Crystal  Symmetry  Functional  Formation energy [eV atom⁻¹]  lab value
Th2PtGe2As  #44  r2SCAN+rVV10  -0.92  -
Dy6Ni16Ge7  #225  DFT (r2SCAN)  -0.57  -
BaZrO3 (BZO)  #148  r2SCAN+rVV10  -3.52  BaZrO3 (cubic perovskite, Pm-3m): formation enthalpy = -1779 kJ/mol (powder, 298.15 K, bomb calorimetry)
Y2BiO2  #139  r2SCAN+rVV10  -2.99  -
KCu(OH)2  P21/c  r2SCAN+rVV10  -1.09  -
YAgSi  Pnma  DFT-PBEsol  -0.67  -
NbSiSb  #129  r2SCAN+rVV10  -0.49  -
VP2 (vanadium diphosphide)  #12  DFT (r2SCAN)  -0.66  -
Ba3SnO  Imma  r2SCAN+rVV10  -1.68  -
Cs2LiScBr6  #164  r2SCAN+rVV10  -2.03  -
Na2PbHg3Cl12  #12  DFT (r2SCAN)  -1.10  -
YRh3B2  #191  DFT (r2SCAN)  -0.77  -
cubic potassium hexachlorohafnate(IV)  -  r2SCAN+rVV10  -2.31  formation enthalpy = -1957 kJ/mol (298 K)
TlSn2Cl5  #140  r2SCAN+rVV10  -1.24  -
ZrSnTe  #129  r2SCAN+rVV10  -0.83  -
SrCuBi  #194  r2SCAN+rVV10  -0.64  -